r2SCAN predicts that ordered Sn<sub>0.25</sub>Ge<sub>0.75</sub> [P-4m2, No. 115] has a net magnetic moment μ of 0.00 μB per atom.
r²SCAN+rVV10 gives In2BiTe [I41/amd] a net magnetic moment μ of 0.00 μB per atom.
r²SCAN+rVV10 gives LiHf5Te10 [P-1] a net magnetic moment μ of 0.00 μB per atom.
r²SCAN+rVV10 gives Li3BS3 [Pnma] a net magnetic moment μ of 0.00 μB per atom.
r2SCAN predicts that ZrMnSi<sub>2</sub> [Immm, No. 71] has a net magnetic moment μ of 0.00 μB per atom.
r2SCAN gives Pd<sub>2</sub>Si [Fm-3m, No. 225] a net magnetic moment μ of 0.00 μB per atom.
optB86b-vdW predicts that Sn3Te4 [R-3m] has a net magnetic moment μ of 0.00 μB per atom.
r²SCAN+rVV10 gives Bi<sub>2</sub>MgTe<sub>4</sub> [R-3m, No. 166] a net magnetic moment μ of 0.00 μB per atom.
r2SCAN predicts that Sn<sub>6</sub>SiO<sub>8</sub> [P6<sub>3</sub>mc, No. 186] has a net magnetic moment μ of 0.00 μB per atom.
HSE06 gives delafossite CuScO<sub>2</sub> [R-3m, No. 166] a net magnetic moment μ of 0.00 μB per atom.
r2SCAN predicts that Y<sub>5</sub>Tl<sub>2</sub>Te<sub>2</sub> [Cmce, No. 64] has a net magnetic moment μ of 0.33 μB per atom.
r²SCAN+rVV10 gives Ca<sub>3</sub>Cd<sub>4</sub>Sn<sub>4</sub> [Immm, No. 71] a net magnetic moment μ of 0.00 μB per atom.
HSE06 predicts that YGaN<sub>2</sub> [Pna2<sub>1</sub>, No. 33] has a net magnetic moment μ of 0.00 μB per atom.
HSE06 gives Ca<sub>2</sub>PO<sub>3</sub>N [Pnma, No. 62] a net magnetic moment μ of 0.00 μB per atom.
r2SCAN predicts that LiNbO3-type ZnSnO<sub>3</sub> has a net magnetic moment μ of 0.00 μB per atom.
r2SCAN gives Yb<sub>3</sub>Ge<sub>5</sub> [P-62m, No. 189] a net magnetic moment μ of 0.00 μB per atom.
r²SCAN+rVV10 gives L12 NbZn<sub>3</sub> a net magnetic moment μ of 0.00 μB per atom.
r2SCAN gives Ni<sub>2</sub>GaS<sub>3</sub> [Pnma, No. 62] a net magnetic moment μ of 0.00 μB per atom.
r2SCAN gives β-PbO<sub>2</sub> [P4<sub>2</sub>/mnm, No. 136] a net magnetic moment μ of 0.00 μB per atom.
HSEsol gives Mg<sub>16</sub>OTe<sub>8</sub>S<sub>7</sub> [I-4, No. 82] a net magnetic moment μ of 0.00 μB per atom.
r²SCAN+U predicts that K<sub>2</sub>CeMnO<sub>4</sub> [P2/c, No. 13] (remark: the magnetic order is undecided) has a net magnetic moment μ of 0.00 μB per atom.
r²SCANh predicts that MnGa<sub>7</sub>Al<sub>24</sub>N<sub>32</sub> [Cm, No. 8] (remark: the magnetic order is undecided) has a net magnetic moment μ of 0.06 μB per atom.
r²SCANh gives ordered Ge<sub>0.3125</sub>Si<sub>0.6875</sub> [P1, No. 1] a net magnetic moment μ of 0.00 μB per atom.
r2SCAN gives C15 ZrMo<sub>2</sub> a net magnetic moment μ of 0.00 μB per atom.
r2SCAN gives Fe<sub>3</sub>Co [P4/mmm, No. 123] a net magnetic moment μ of 2.44 μB per atom. In the lab, Fe0.75Co0.25 (alloy, Im-3m) shows a saturation moment per atom of 2.45 μB (magnetization).
r²SCAN+U predicts that SrCa3V4(PO4)8 [C2/m] has a net magnetic moment μ of 0.00 μB per atom.
r2SCAN gives Li<sub>2</sub>HfWO<sub>6</sub> [R3, No. 146] a net magnetic moment μ of 0.00 μB per atom.
r²SCAN+rVV10 gives Sr3N2 [Ia-3] a net magnetic moment μ of 0.00 μB per atom.
B3LYP predicts that TiSn<sub>15</sub>O<sub>32</sub> [Fmmm, No. 69] has a net magnetic moment μ of 0.00 μB per atom.
r2SCAN gives TiNiP<sub>2</sub> [Pnma, No. 62] a net magnetic moment μ of 0.00 μB per atom.
r²SCANh gives ordered Ba<sub>0.5</sub>Sr<sub>0.5</sub>O [R-3m, No. 166] a net magnetic moment μ of 0.00 μB per atom.
r2SCAN gives CaGdO<sub>2</sub> [R-3m, No. 166] a net magnetic moment μ of 0.00 μB per atom.